HSE06 run on monoclinic SnAu2SbBi2 [Cm, No. 8] (remark: doubtful: it relaxed to a cell whose proportions differ from the given one's by over 8%) finished: mean atomic volume = 27.8 Å3/atom
MACE-MPA-0 (machine-learned potential) run on trigonal Ga5AlSb3As3 [P3m1, No. 156] finished: mean atomic volume = 26.8 Å3/atom
HSE06 run on orthorhombic PbCd3SeTe3 [Pmm2, No. 25], biaxial ε∥ = +0.5%, (001) plane finished: mean atomic volume = 36.6 Å3/atom
LDA run on trigonal SnSb4Se7 [P-3m1, No. 164] finished: mean atomic volume = 25.2 Å3/atom
r2SCAN run on monoclinic RbGaP [C2/m, No. 12] finished: mean atomic volume = 25.6 Å3/atom
PBEsol run on RhNi2Cu2Al5 [P4mm], -0.5% biaxial strain in the (001) plane finished: mean atomic volume = 12.4 Å3/atom
r2SCAN run on Ni3In4Sn [P4mm] finished: mean atomic volume = 18.2 Å3/atom
SevenNet-0+D3(BJ) (machine-learned potential) run on monoclinic C2HgN2Se2 [C2/m, No. 12], external pressure of 1 GPa (remark: doubtful: it relaxed to a cell whose proportions differ from the given one's by over 8%) finished: mean atomic volume = 19.6 Å3/atom
PET-MAD-S 1.6 (machine-learned potential) run on hexagonal VC [P63/mmc, No. 194], hexagonal wurtzite as starting point finished: mean atomic volume = 10.5 Å3/atom [experiment: VC (Fm-3m): volume 9.14 Å³/atom (diffraction)]
PET-OMat-S (machine-learned potential) run on monoclinic Nb2TaSiGe5 [C2, No. 5] finished: mean atomic volume = 16.2 Å3/atom
r2SCAN run on rhombohedral CdInPS [R3m, No. 160] finished: mean atomic volume = 25.6 Å3/atom
PBEsol run on tetragonal La2Ru4GeSb3 [P-4m2, No. 115] finished: mean atomic volume = 20.5 Å3/atom
PET-OMat-S (machine-learned potential) run on Mg3Y3Au2Cu [P-62m], -1.2% biaxial strain in the (11-20) plane finished: mean atomic volume = 22.2 Å3/atom
PET-OMAD-S (machine-learned potential) run on NiAs-type BaO, external pressure of 4 GPa finished: mean atomic volume = 19.2 Å3/atom
PBEsol run on monoclinic La4ZnCd2HgSi4 [C2, No. 5] finished: mean atomic volume = 23.6 Å3/atom
r2SCAN run on tetragonal NiPdAuZn3 [I4/mmm, No. 139], biaxial ε∥ = -1.5%, (110) plane finished: mean atomic volume = 13.6 Å3/atom
PBEsol run on tetragonal SrAu2Zn2 [P4/nmm, No. 129] finished: mean atomic volume = 20.7 Å3/atom
HSE06 run on LiMgLa2Ru2Si4 [C222], +1.5% biaxial strain in the (001) plane finished: mean atomic volume = 18.5 Å3/atom
SG4 run on cubic Mo [Im-3m, No. 229], uniaxial strain ε = -2.4% along [001] finished: mean atomic volume = 15.2 Å3/atom [experiment: unstrained Mo (Im-3m): volume 15.58 Å³/atom (diffraction)]
vdW-DF-cx run on tetragonal Sr2TeSe2 [I4/mmm, No. 139], external pressure of 2 GPa finished: mean atomic volume = 28.7 Å3/atom
r2SCAN run on orthorhombic Ni4SiGe [Pmn21, No. 31] finished: mean atomic volume = 11.1 Å3/atom
PBEsol run on orthorhombic Li2MgBr4 [Cmmm, No. 65], uniaxial strain ε = -0.8% along [010] finished: mean atomic volume = 22.8 Å3/atom
SevenNet-0 (machine-learned potential) run on orthorhombic Mn2Co3Si [Cmmm, No. 65], biaxial ε∥ = +1.5%, (001) plane finished: mean atomic volume = 11.5 Å3/atom
PET-OMAD-S (machine-learned potential) run on tetragonal Ti4P5 [I4/m, No. 87] finished: mean atomic volume = 15.7 Å3/atom
SCAN+rVV10 run on Cs3RbS2 [P-4m2] finished: mean atomic volume = 42.8 Å3/atom
PBEsol run on Sc4CoPt3 [Pmm2] finished: mean atomic volume = 17.5 Å3/atom
TM run on trigonal CaPdPO6 [P312, No. 149] finished: mean atomic volume = 11.5 Å3/atom
PBEsol run on rhombohedral CuMoF6 [R-3, No. 148] finished: mean atomic volume = 13.1 Å3/atom
PBEsol run on trigonal V2C [P-3m1, No. 164] finished: mean atomic volume = 10.7 Å3/atom [experiment: V2C (Pbcn): volume 10.99 Å³/atom (diffraction)]
HSE06 run on BiS2 [C2/m], at 4 GPa finished: mean atomic volume = 22.2 Å3/atom
MACE-MPA-0 (machine-learned potential) run on orthorhombic HfSeTe [I212121, No. 24] finished: mean atomic volume = 37.8 Å3/atom
r2SCAN run on monoclinic Mg5HgO6 [C2/m, No. 12] finished: mean atomic volume = 10.2 Å3/atom